Calculations on InGa4As4Sb (space group Cm) with hybrid DFT (HSE06) yield a calculated band gap of 0.75 eV.
With r2SCAN+rVV10, we obtain for C₆H₁₄F₂N₂O₁₀Sn₂ (space group P1̄) a calculated band gap of 3.15 eV.
Calculations on KPrCdSe3 (space group Cmcm) with hybrid DFT (HSE06) (remark: doubtful) yield a calculated band gap of 2.91 eV.
Calculations on ordered MnSe₀.₂Te₀.₈ (space group I4̄m2) (collinear AFM, moments changing sign from one (100) plane to the next) with hybrid DFT (HSE06) yield a calculated band gap of 2.66 eV.
With SOGGA, we obtain for Y6NbS12 (space group R-3) a calculated band gap of 0.00 eV.
With r2SCAN+D3(BJ), we obtain for In₃Ga₃Se₄Te₂ (space group Cm) a calculated band gap of 0.88 eV.
With DFT (PBEsol), we obtain for AgCuAuI₂Br₂ (space group Aem2) a calculated band gap of 0.00 eV.
Calculations on C₆H₁₅N₃O₇ (space group P2₁) (P = 1.5 GPa) with DSH yield a calculated band gap of 8.58 eV.
With PBEsol+DMFT, we obtain for Mn₂Ni₃Ge (space group P6₃/mmc) a calculated band gap of 0.00 eV.
With r2SCAN+rVV10, we obtain for TaPtSe₂Te₂ (space group P3̄m1) a calculated band gap of 0.00 eV.
Calculations on Au₈Zn₂Al (space group C2/m) with PBEsol+D3(BJ) yield a calculated band gap of 0.00 eV.
Calculations on ZrVCu2Ge4 (space group P4mm) with HSE12s yield a calculated band gap of 0.00 eV.
With HSE06+D3, we obtain for C₂₀H₁₆Br₂ (space group P1̄) (under biaxial strain of -0.8% in the (001) plane) a calculated band gap of 4.21 eV.
Calculations on SrNi₂P₂ (space group I4/mmm) (under biaxial strain of +2.4% in the (110) plane) with hybrid DFT (HSE06) yield a calculated band gap of 0.00 eV. When unstrained SrNi2P2 (phase not stated) is measured, the band gap is 0 eV (a metal, no gap).
With DFT (r2SCAN), we obtain for CdS (space group P3m1) a calculated band gap of 1.55 eV. Experiment gives CdS (P63mc) a band gap of 2.58 eV (at 1.3 K).
Calculations on CsBrCl₆ (space group C2/m) with DFT (r2SCAN) yield a calculated band gap of 1.91 eV.
Calculations on ZrTaNbMoS₈ (space group Pmm2) with PBEsol+DMFT yield a calculated band gap of 0.00 eV.
With hybrid DFT (HSE06), we obtain for orthorhombic-I ZrO₂ (under biaxial strain of -0.8% in the (001) plane) a calculated band gap of 5.47 eV. As measured, unstrained ZrO2 (P21/c) has a band gap of 5.5 eV.
With DFT (r2SCAN), we obtain for Ba₃Sc₄O₉ (space group R3̄) (under biaxial strain of -2% in the (0001) plane) (remark: doubtful: the cell's symmetry or starting geometry may have kept it from a lower structure) a calculated band gap of 3.95 eV.
Calculations on C₆H₉AlF₃NO (space group P2₁/c) with vdW-DF-C09 yield a calculated band gap of 3.38 eV.
With DFT (r2SCAN), we obtain for Mn₅Si₂ (space group C2/m) (remark: doubtful) a calculated band gap of 0.00 eV.
With r2SCAN+D3(BJ), we obtain for Ge6H16O4P2 (space group P-1) a calculated band gap of 3.45 eV.
Calculations on FeAu2In (space group Pmmm) (+1.5% uniaxial strain along [100]) with DFT (r2SCAN) yield a calculated band gap of 0.00 eV.
Calculations on Hg₃BeTe₄ (space group R3m) with DFT (PBEsol) yield a calculated band gap of 0.00 eV.